{"formula": "Zn4P2S", "sg": "P4/mmm", "case": "on the lattice of Zn4As2S", "xc": "GGA-PBE", "remark": "doubtful", "density of electronic states g(E) within roughly 0.2 eV on either side of the Fermi level [states/eV per atom]": 0.322}
{"formula": "TiHfGe2Si2", "sg": "C2", "xc": "GGA-PBEsol", "density of electronic states g(E) within roughly 0.2 eV on either side of the Fermi level [states/eV per atom]": 0.351}
{"formula": "β-FeB", "sg": "Pnma", "xc": "GGA-PBE", "density of electronic states g(E) within roughly 0.2 eV on either side of the Fermi level [states/eV per atom]": 0.785, "spin polarization near the Fermi level [%]": -72.00, "largest single-site spin moment (m_max) [Bohr magnetons]": 1.198, "measured": "ordered moment 1.1 μB (for Fe, 4 K, magnetisation)"}
{"formula": "Mo2ReS6", "sg": "P3m1", "case": "at 2 GPa", "xc": "r2SCAN+rVV10", "density of electronic states g(E) within roughly 0.2 eV on either side of the Fermi level [states/eV per atom]": 0.275, "spin polarization near the Fermi level [%]": 56.61}
{"formula": "ThAu", "sg": "Cmcm", "case": "on the lattice of ThRh", "xc": "AM05", "density of electronic states g(E) within roughly 0.2 eV on either side of the Fermi level [states/eV per atom]": 0.899, "avg. Fermi velocity vF [10⁵ m/s]": 4.080}
{"formula": "AuSn2", "sg": "Fm-3m", "xc": "LDA", "density of electronic states g(E) within roughly 0.2 eV on either side of the Fermi level [states/eV per atom]": 0.531}
{"formula": "IrNi3Ge2Si2", "sg": "Pm", "case": "at 3 GPa", "xc": "GGA-PBE", "density of electronic states g(E) within roughly 0.2 eV on either side of the Fermi level [states/eV per atom]": 0.288}
{"formula": "CaNi2Si", "sg": "P6_3/mmc", "xc": "GGA-PBEsol", "density of electronic states g(E) within roughly 0.2 eV on either side of the Fermi level [states/eV per atom]": 0.559}
{"formula": "TaW2N3", "sg": "P-3m1", "xc": "r²SCAN", "density of electronic states g(E) within roughly 0.2 eV on either side of the Fermi level [states/eV per atom]": 0.466}
{"formula": "Zr2CN", "sg": "P4/mmm", "case": "+1.5% biaxial strain in the (100) plane", "xc": "GGA-PBE", "density of electronic states g(E) within roughly 0.2 eV on either side of the Fermi level [states/eV per atom]": 0.261, "avg. Fermi velocity vF [10⁵ m/s]": 7.905, "E_strain [meV/atom]": 8.913, "average in-plane normal stress (+ tensile, − compressive) [GPa]": 7.345}
{"formula": "Ti2CN", "sg": "Pmm2", "case": "-0.8% uniaxial strain along [010]", "xc": "r²SCAN", "density of electronic states g(E) within roughly 0.2 eV on either side of the Fermi level [states/eV per atom]": 0.639, "avg. Fermi velocity vF [10⁵ m/s]": 2.542, "E_strain [meV/atom]": 0.821, "uniaxial stress (tension positive) [GPa]": -3.439}
{"formula": "TiVO4", "sg": "I-4m2", "case": "+0.5% uniaxial strain along [001]", "xc": "GGA-PBE", "density of electronic states g(E) within roughly 0.2 eV on either side of the Fermi level [states/eV per atom]": 0.549, "spin polarization near the Fermi level [%]": 95.71, "largest single-site spin moment (m_max) [Bohr magnetons]": 0.795, "E_strain [meV/atom]": 0.089, "uniaxial stress (tension positive) [GPa]": 0.453}
{"formula": "L12 Ni3Ge", "case": "on the lattice of Ni3Si", "xc": "r²SCAN", "remark": "doubtful", "density of electronic states g(E) within roughly 0.2 eV on either side of the Fermi level [states/eV per atom]": 0.456}
{"formula": "KWN2F", "sg": "P4/mmm", "case": "on the lattice of RbWN2F", "xc": "GGA-PBEsol", "density of electronic states g(E) within roughly 0.2 eV on either side of the Fermi level [states/eV per atom]": 0.320}
{"formula": "V3B4", "sg": "Immm", "case": "+1.6% biaxial strain in the (001) plane", "xc": "r²SCAN", "density of electronic states g(E) within roughly 0.2 eV on either side of the Fermi level [states/eV per atom]": 0.399, "E_strain [meV/atom]": 8.782, "average in-plane normal stress (+ tensile, − compressive) [GPa]": 10.34}
{"formula": "AuInSi", "sg": "I4mm", "case": "on the lattice of CuInSi", "xc": "GGA-PBE", "density of electronic states g(E) within roughly 0.2 eV on either side of the Fermi level [states/eV per atom]": 0.369, "avg. Fermi velocity vF [10⁵ m/s]": 11.25}